Calculated properties

AlGaSnO5 in P2/m; DFT (PBEsol) (remark: doubtful: it includes the strain energy of another functional's geometry); formation enthalpy -2.2 eV/atom
L11 CuPt in R$\bar{3}$m; DFT (PBE); ⟨v$_{F}$⟩ 7.630 10⁵ m/s
GeSb$_{2}$S$_{2}$Te$_{2}$ in R3m; rev-vdW-DF2; density 5.719 g/cm³; mean NN distance 2.816 Å; unit cell dimension a 4.095 Å; lattice constant c 38.12 Å; mean bond length between the Ge site and its 6 nearest neighbours 2.866 Å
Ge$_{2}$Si in I$\bar{4}$m2, +1% biaxial strain in the (001) plane; DFT (PBEsol); E$_{strained}$ − E$_{unstrained}$ 1.785 meV atom⁻¹; avg. in-plane stress (+ = tension) 1.334 GPa
PtAgCuAl in Pmmm, -1% uniaxial strain along [010]; optB88-vdW; volume 15 Å^3/atom
Rb$_{6}$BiAs in P4/mmm, at 6 GPa; DFT (PBE); CBM effective mass 0.14 m0
orthorhombic platinum silicide in Pnma, at 12 GPa; DFT (PBEsol); volume 14 Å^3/atom; vs measured: PtSi (Pnma) at ambient pressure: volume 14.79 Å³/atom (diffraction)
orthorhombic RuMoSr₂Ba₂O₈ in Amm2; r2SCAN meta-GGA; calculated direct gap E$_{g}$,dir 0.652 eV
orthorhombic Mg₄SSeTe₂ in Aem2, orthorhombic; r²SCAN+rVV10; CBM effective mass 0.22 m0
B5P3As2 in R3m, +3% biaxial strain in the (0001) plane; SCAN; volume 13 Å^3/atom
LaCo$_{9}$Zn$_{2}$ in R$\bar{3}$m; DFT (PBE); magnetic moment per atom 1.1 μB per atom
AgAl in R$\bar{3}$m, +2.4% uniaxial strain along [0001]; DFT (PBE); near-Fermi-level density of states (DOS, window half-width ≈ 0.2 eV) 0.334 states/eV per atom; ⟨v$_{F}$⟩ 10.10 10⁵ m/s; E$_{strained}$ − E$_{unstrained}$ 4.255 meV atom⁻¹; applied uniaxial stress (σ > 0 for tension) 3.180 GPa
InGaAlN$_{3}$ in P3m1; DFT (PBE); CBM effective mass 0.27 m0
Sn2BiTaO6 in Pmm2; SevenNet-0 (machine-learned potential); volume 17 Å^3/atom
WN in P63/mmc, +1.5% uniaxial strain along [1-100]; DFT (PBE); volume 10 Å^3/atom; vs measured: unstrained WN (P-6m2): volume 10.23 Å³/atom (diffraction)
SiO2 in Fd-3m, at 1.5 GPa; DFT (PBEsol); CBM effective mass 0.60 m0; vs measured: SiO2 (amorphous): electron mass 0.5 m_e (film, tunnelling effective mass, thermally grown thin oxide, Fowler-Nordheim tunnelling)